hexagonal Li2CdSi in P-6m2 | r2SCAN | density of states N(E) averaged over approximately EF ± 0.2 eV: 0.460 states/eV per atom | average vF: 8.082 10⁵ m/s
cubic Pd in Fm-3m | LDA | density of states N(E) averaged over approximately EF ± 0.2 eV: 2.064 states/eV per atom | average vF: 3.106 10⁵ m/s | VRH shear modulus G: 55.87 GPa | Hill Young's modulus EH: 155.0 GPa | C11: 271.9 GPa | C12: 206.7 GPa [observed: shear modulus 48.3 GPa, Young's modulus 112 GPa (in tension), C11 227.1 GPa (cubic, single crystal), C12 176.04 GPa (single crystal, 300 K)]
rhombohedral Cu in R-3m | LDA | density of states N(E) averaged over approximately EF ± 0.2 eV: 0.280 states/eV per atom | average vF: 10.72 10⁵ m/s
hexagonal MoN in P6_3/mmc, -2.4% isotropic strain within the (0001) plane | optB88-vdW | density of states N(E) averaged over approximately EF ± 0.2 eV: 0.364 states/eV per atom
monoclinic TiIr2NiSi4 in Pm, sheared by +2.25% between the [100] and [010] axes | PBE | density of states N(E) averaged over approximately EF ± 0.2 eV: 0.562 states/eV per atom | elastic strain energy: 0.679 meV atom⁻¹ | τ: 0.661 GPa
trigonal MnNiAs2 in P-3m1, -1.2% isotropic strain within the (0001) plane | optB88-vdW (remark: not the ground state) | density of states N(E) averaged over approximately EF ± 0.2 eV: 0.572 states/eV per atom | average vF: 4.725 10⁵ m/s | spin polarization near EF: -24.01 % | largest local spin magnetic moment μ_spin: 2.441 Bohr magnetons
orthorhombic HfTa3 in Cmmm, uniaxial strain ∥ [001]: +3%, transverse dimensions constant | PBE | density of states N(E) averaged over approximately EF ± 0.2 eV: 1.525 states/eV per atom
orthorhombic La2FeNiGa4 in Amm2, +1.2% isotropic strain within the (001) plane | PBE | density of states N(E) averaged over approximately EF ± 0.2 eV: 0.730 states/eV per atom | spin polarization near EF: -4.70 % | largest local spin magnetic moment μ_spin: 2.066 Bohr magnetons | elastic strain energy: 2.191 meV atom⁻¹ | avg. in-plane stress (+ = tension): 1.550 GPa
cubic MnZn in Pm-3m | r2SCAN | density of states N(E) averaged over approximately EF ± 0.2 eV: 0.474 states/eV per atom | average vF: 6.367 10⁵ m/s | spin polarization near EF: -39.49 % | largest local spin magnetic moment μ_spin: 3.770 Bohr magnetons [observed: Mn0.50Zn0.50 (alloy, β1, CsCl type, Pm-3m): ordered moment 3.4 μB (for Mn, canted, total Mn moment, neutron diffraction)]
hexagonal WVP2I2 in P-6m2 | LDA (VWN) | density of states N(E) averaged over approximately EF ± 0.2 eV: 1.113 states/eV per atom
NbNi3 in Pmmn, -1.2% biaxial strain in the (010) plane | LDA (VWN) | density of states N(E) averaged over approximately EF ± 0.2 eV: 0.657 states/eV per atom
trigonal PbSiP2 in P3m1, -1.5% isotropic strain within the (0001) plane | optB88-vdW | density of states N(E) averaged over approximately EF ± 0.2 eV: 0.094 states/eV per atom
CuIn2SnO6 in P-6m2, at 10 GPa | LDA | density of states N(E) averaged over approximately EF ± 0.2 eV: 0.252 states/eV per atom | spin polarization near EF: 57.79 % | largest local spin magnetic moment μ_spin: 0.549 Bohr magnetons
orthorhombic TiNbO4 in Cmmm, +2% isotropic strain within the (001) plane | PBEsol | density of states N(E) averaged over approximately EF ± 0.2 eV: 0.504 states/eV per atom | elastic strain energy: 9.735 meV atom⁻¹ | avg. in-plane stress (+ = tension): 7.225 GPa
tetragonal Cu2In2SnSb in P-4m2 | PBE | density of states N(E) averaged over approximately EF ± 0.2 eV: 0.332 states/eV per atom
Zr2WC in P63/mmc | PBEsol | density of states N(E) averaged over approximately EF ± 0.2 eV: 0.885 states/eV per atom
IrPt in Pm-3m, on the lattice of CoPt | PW91 | density of states N(E) averaged over approximately EF ± 0.2 eV: 1.343 states/eV per atom | average vF: 3.916 10⁵ m/s
ZrTi3Si3Ge in Pm, +3.6% biaxial strain in the (001) plane | LDA | density of states N(E) averaged over approximately EF ± 0.2 eV: 0.408 states/eV per atom
cubic Mg2TlZn in F-43m | PBE | density of states N(E) averaged over approximately EF ± 0.2 eV: 0.467 states/eV per atom | average vF: 11.98 10⁵ m/s
tetragonal ZrNiSi2 in P4/mmm | PBEsol | density of states N(E) averaged over approximately EF ± 0.2 eV: 0.469 states/eV per atom | average vF: 4.787 10⁵ m/s
orthorhombic HfV2O6 in C222 | r2SCAN | density of states N(E) averaged over approximately EF ± 0.2 eV: 0.179 states/eV per atom | spin polarization near EF: 100 % | largest local spin magnetic moment μ_spin: 0.999 Bohr magnetons
T′-Nd2CuO4, sheared by +3.6% between the [100] and [001] axes | PBE | density of states N(E) averaged over approximately EF ± 0.2 eV: 1.404 states/eV per atom | spin polarization near EF: 94.15 % | largest local spin magnetic moment μ_spin: 2.739 Bohr magnetons | elastic strain energy: 1.610 meV atom⁻¹ | τ: 1.109 GPa [observed: Nd2CuO4 (I4/mmm): ordered moment 1.3 μB (for Nd, roughly, at 0.4 K, by neutron scattering, on a single crystal)]
orthorhombic TaNb2P3 in Immm | PBEsol | density of states N(E) averaged over approximately EF ± 0.2 eV: 0.662 states/eV per atom
orthorhombic MgCuSn2H6 in Amm2 | PBE | density of states N(E) averaged over approximately EF ± 0.2 eV: 0.129 states/eV per atom
L10 NiCu in P4/mmm | WC (remark: doubtful) | density of states N(E) averaged over approximately EF ± 0.2 eV: 1.123 states/eV per atom
tetragonal Cd4SSe2Te in P4mm | optB88-vdW | density of states N(E) averaged over approximately EF ± 0.2 eV: 0.172 states/eV per atom
tetragonal AgIn3 in I4/mmm | LDA | density of states N(E) averaged over approximately EF ± 0.2 eV: 0.409 states/eV per atom | average vF: 12.79 10⁵ m/s
monoclinic ZrTi3Si4 in Pm, uniaxial strain ∥ [100]: -3.6%, transverse dimensions constant | PBEsol | density of states N(E) averaged over approximately EF ± 0.2 eV: 0.271 states/eV per atom | elastic strain energy: 20.86 meV atom⁻¹ | uniaxial normal stress (compression negative): -12.62 GPa
rhombohedral Ti2CN in R-3m, +1% isotropic strain within the (0001) plane | RPBE | density of states N(E) averaged over approximately EF ± 0.2 eV: 0.327 states/eV per atom | average vF: 5.989 10⁵ m/s
L12 LiAu3 | rSCAN (remark: doubtful) | density of states N(E) averaged over approximately EF ± 0.2 eV: 0.302 states/eV per atom | average vF: 7.939 10⁵ m/s
Ba2LiSbO4 in P4/mmm | PBEsol | density of states N(E) averaged over approximately EF ± 0.2 eV: 0.436 states/eV per atom
Ag2CuBi in Fm-3m, at 8 GPa | PBEsol | density of states N(E) averaged over approximately EF ± 0.2 eV: 0.345 states/eV per atom | average vF: 7.590 10⁵ m/s